DFT results

GGA-PBEsol gives In4Sn2Bi (I4/mmm) a density of 8.00 g/cm³, an energy above competing phases of 20 meV/atom and a states at Fermi level of 0.47 per eV per atom. HSE gives triclinic BiTaO4 a calculated least direct gap of 4.27 eV, a calculated band gap with spin-orbit coupling of 3.84 eV, a density of 9.19 g/cm³ and an energy above competing phases of 13 meV/atom. In the lab, it shows a band gap of 3.06 eV (powder, UV-vis diffuse reflectance) and a band gap of 2.77 eV (powder, UV-visible diffuse reflectance). In the lab, BiTaO4 (phase not stated) shows a density of 9.149 g/cm³ (from XRD lattice parameters).